## In3GaP4 in Amm2, orthorhombic, +1.5% equibiaxial strain in (001)
LDA results
me*: 0.05 m_0

## PbRu3O8 in Cmmm, orthorhombic, -1% equibiaxial strain in (001)
PBE results
cell volume per atom: 11.5 Å^3/atom

## HZO in P21/m, monoclinic, +0.8% equibiaxial strain in (001)
PBEsol results
calculated Eg (direct): 4.289 eV

## Al5GaN6 in P3m1, trigonal
MACE-MPA-0+D3(BJ) (machine-learned potential) results
C44: 99.14 GPa
Poisson's ratio (Voigt–Reuss–Hill average): 0.251
estimated Vickers hardness (empirical correlation): 16.39 GPa
polycrystalline longitudinal elastic wave velocity vl: 9.308 km s⁻¹
transverse sound velocity vt of the polycrystalline aggregate: 5.367 km s⁻¹
Debye temperature (elastic): 807.6 K

## 6R-lead iodide in R-3m, rhombohedral
LDA results
cell volume per atom: 39.4 Å^3/atom
expt.: volume 41.84 Å³/atom (diffraction)

## niobium diantimonide in C2/m, monoclinic, -1.6% equibiaxial strain in (010)
PBEsol results
mean density of states in a window of roughly ±0.2 eV centred on EF: 0.159 states/eV per atom
E(ε) − E(0): 8.732 meV atom⁻¹
mean in-plane stress σ∥ (positive = tensile): -3.901 GPa

## BaAu2Se2 in I4/mmm
PBE results
cell volume per atom: 24.9 Å^3/atom

## CaMg2Bi2 in P-3m1, -1.5% uniaxial strain along [0001]
LDA results
me*: 0.28 m_0

## KSrCO3F in P-6m2, +2% biaxial strain in the (0001) plane
PBEsol results
cell volume per atom: 16.4 Å^3/atom
expt.: unstrained KSrCO3F (P-6m2): volume 16.07 Å³/atom (293 K, diffraction)

## 6H-SiC in P63mc, +2.4% biaxial strain in the (11-20) plane, other dimensions held
PBEsol results
average nearest-neighbor distance: 1.908 Å
shortest Si nearest-neighbour distance: 1.907 Å
maximum first-shell bond length around silicon: 1.936 Å

## TaNbV2Si4 in Pmmm, at 2.5 GPa
LDA results
mean density of states in a window of roughly ±0.2 eV centred on EF: 0.617 states/eV per atom

## antimony trisulfide in R-3m, rhombohedral
PBE+D3(BJ) results
remark: without LO-TO splitting
highest Γ-point phonon frequency: 289 cm-1

## Al2SeS in Pmn21, +1.6% uniaxial strain along [100]
PBE results
unit cell dimension a: 3.805 Å
lattice parameter b: 9.343 Å
lattice parameter c: 5.765 Å
theoretical density: 2.674 g/cm^3
average nearest-neighbor distance: 2.394 Å
shortest Se nearest-neighbour distance: 2.460 Å

## MgCdZnS3 in P3m1
WC results
cell volume per atom: 22.1 Å^3/atom

## PtCu2Al2 in R3m
EAM (force field) results
remark: doubtful: it relaxed to a cell whose proportions differ from the given one's by over 8%
K0: 119 GPa

## Cs4Au6S5 in P31m, trigonal, +3% equibiaxial strain in (0001)
PBEsol results
mh* (harmonic average over directions): 2.335 m_0
E(ε) − E(0): 3.087 meV atom⁻¹
mean in-plane stress σ∥ (positive = tensile): 0.520 GPa

## Cr2O3S3 in Cmmm, orthorhombic
PBEsol results
softest optical mode frequency at q = 0 (negative if unstable): -156.2 cm-1

## MgRuP2 in R3m, rhombohedral, using the CdRuP2 cell parameters
PBEsol results
remark: doubtful: the average over energy may be far from the value at the Fermi level itself, and can even change the other way
mean density of states in a window of roughly ±0.2 eV centred on EF: 0.864 states/eV per atom

## MoReS4 in P-6m2, hexagonal
rev-vdW-DF2 results
mean density of states in a window of roughly ±0.2 eV centred on EF: 0.619 states/eV per atom

## HfZr3N4 in Pm-3m, cubic
PET-OMAD-S (machine-learned potential) results
GH: 141.3 GPa
Hill-averaged Young's modulus: 356.3 GPa
C11: 547.8 GPa
C12: 99.35 GPa
C44: 102.8 GPa

## NaScHf2O6 in I-42m, tetragonal, under 4 GPa pressure
PBE results
unit cell dimension a: 5.491 Å
lattice parameter c: 8.214 Å
theoretical density: 6.985 g/cm^3
average nearest-neighbor distance: 2.139 Å
shortest Sc nearest-neighbour distance: 2.135 Å
maximum first-shell bond length around scandium: 2.135 Å

## Ga2SeS in P-6m2, hexagonal
LDA results
remark: without LO-TO splitting
highest Γ-point phonon frequency: 353 cm-1
expt.: GaSe0.5S0.5 (alloy, layered hexagonal, P63/mmc): highest zone-centre phonon 340 cm⁻¹ (Raman spectroscopy)

## 6H-rubidium nickel fluoride
r2SCAN results
total magnetic moment per atom: 0.00 μ_B/atom
expt.: net moment 0.151 μB/atom (at 4.2 K, from the saturation magnetisation, on a single crystal)

## SnSi4C5 in I-4m2, tetragonal
PBEsol results
GH: 154.4 GPa
Hill-averaged Young's modulus: 369.1 GPa
C11: 446.6 GPa
C12: 30.74 GPa
C13: 130.4 GPa